compound & symmetry & system & functional & remark & result & experimental value \\
\hline
monoclinic Ba$_2$BiTaO$_6$ & - & - & HSE & - & calculated E$_g$ (direct) 3.60 eV; calculated band gap with SOC 2.91 eV & Ba2BiTaO6 (R-3): band gap 3.2 eV (film, 40 nm, optical absorption) \\
Ta$_4$Co$_2$C & #227 & - & r²SCAN & - & ρ 14.43 g/cm3; energy above the lowest-energy combination of other phases 22 meV atom⁻¹; energy of cohesion 7.38 eV per atom; DOS at the Fermi level 0.58 per eV per atom & - \\
SrSiC3 & P6/mmm & - & r²SCAN & - & V/N 14.9 Å^3/atom & - \\
C15 CuBe$_2$ & - & hydrogen at an interstitial site & r²SCAN & - & E$_b$ of one added H atom -1.03 eV; ΔV$_{rel}$(H_i) 4.2 Å³; difference in total cell magnetic moment (with minus without one interstitial H atom) 0.00 μB & - \\
AlRhBr2Cl4 & P-1 & - & r2SCAN+rVV10 & - & calculated bandgap energy 1.33 eV & - \\
TlSbSi$_2$S$_6$ & #15 & - & HSE & - & calculated bandgap energy 2.85 eV & - \\
Hf7O13(TeO3) & P1 & - & HSE & - & calculated bandgap energy 4.82 eV & - \\
H$_2$SiCO & #24 & - & r2SCAN+rVV10 & - & V/N 9.5 Å^3/atom & - \\
HfOSe & #198 & - & r²SCAN & - & modulus of rigidity (G) 61 GPa; modulus of elasticity 161 GPa & - \\
Hg4ZnTe5 & R3m & - & r2SCAN+rVV10 & - & ΔH$_f$ -0.22 eV per atom & - \\
MgBe$_3$Te$_4$ & #26 & - & r2SCAN+rVV10 & - & modulus of rigidity (G) 29 GPa; modulus of elasticity 75 GPa & - \\
tetragonal SrTiO3 & I4/mcm & (211) surface & r²SCAN & - & γ$_{surf}$ 1.23 J m-2 & - \\
TiTaB$_3$ (010) & #63 & - & GGA-PBEsol & - & γ$_{surf}$ 4.03 J m-2 & - \\
NiGaSn & R-3m & - & r²SCAN & - & K$_0$ 106 GPa & - \\
Lu$_2$CuGa$_3$ & #156 & - & r²SCAN & - & ΔH$_f$ -0.63 eV per atom & - \\
ScRe$_3$Al$_8$ (10$\bar{1}$0) & #191 & - & r²SCAN & - & γ$_{surf}$ 1.42 J m-2 & - \\
Zr$_{26}$Pd$_{27}$Sn$_{25}$ & #146 & - & r²SCAN & - & ρ 8.18 g/cm3; energy above the lowest-energy combination of other phases 33 meV atom⁻¹; energy of cohesion 5.19 eV per atom; DOS at the Fermi level 0.18 per eV per atom & - \\
LiHg$_2$GaSe$_4$ & #33 & - & r²SCAN & - & modulus of rigidity (G) 16 GPa; modulus of elasticity 43 GPa & - \\
W$_2$AlB$_2$ (001) & #59 & - & the study of adsorption in HSE06+D4 (starting from r2SCAN's structures) & - & E$_{ads}$(H) from HSE06+D4 -0.97 eV & - \\
Li5InAs2Te & I-4m2 & - & r2SCAN+rVV10 & - & V/N 20.4 Å^3/atom & - \\
ZnSiF$_6$ & #148 & - & r²SCAN & - & V/N 11.1 Å^3/atom & - \\
Cr$_2$CN & #187 & - & r²SCAN & the magnetic order is undecided & total magnetic moment per atom 0.12 μ_B/atom & - \\
Hf3Hg2N2 & R-3m & (10-17) surface & r²SCAN & - & E$_{vac}$ − E$_F$ 3.51 eV & - \\
EuB$_2$O$_4$ & #148 & - & r²SCAN & - & ρ 4.58 g/cm3; energy above the lowest-energy combination of other phases 34 meV atom⁻¹; energy of cohesion 6.55 eV per atom & EuB2O4 (Pbcn): density 4.61 g/cm³ \\
Mg3RuW4O16 & P2/c & - & r2SCAN+U & - & calculated bandgap energy 0.97 eV & - \\
Ni$_4$Pt$_4$Si$_8$H & #8 & spin-paired calculation & r²SCAN & - & ΔH$_f$ -0.46 eV per atom & - \\
K$_3$Na$_3$LiAl$_3$Ge$_2$O$_{12}$ & #1 & - & HSE & - & calculated E$_g$ (direct) 4.72 eV; calculated band gap with SOC 4.70 eV & - \\
Co$_2$MnSb & #63 & - & r²SCAN & - & ρ 7.93 g/cm3; energy above the lowest-energy combination of other phases 84 meV atom⁻¹; energy of cohesion 3.89 eV per atom; DOS at the Fermi level 0.74 per eV per atom & - \\
NaAgBeSiS4 & C2221 & (221) surface & r²SCAN & - & γ$_{surf}$ 0.29 J m-2 & - \\
Cr$_3$Nb$_9$S$_{16}$ & #174 & - & r²SCAN & - & maximum on-site magnetic moment 2.50 μB; spontaneous magnetization 0.00 T; spin polarization ratio at the Fermi energy (absolute value) 0.00 %; energy of the lowest non-ferromagnetic order relative to the ferromagnetic state -26 meV per magnetic atom & - \\
Ta3WSi2 & Fmm2 & (113) surface & r²SCAN & - & γ$_{surf}$ 2.67 J m-2 & - \\
Sc$_5$NSe$_5$ & #12 & - & GGA-PBEsol & - & ΔH$_f$ -1.67 eV per atom & - \\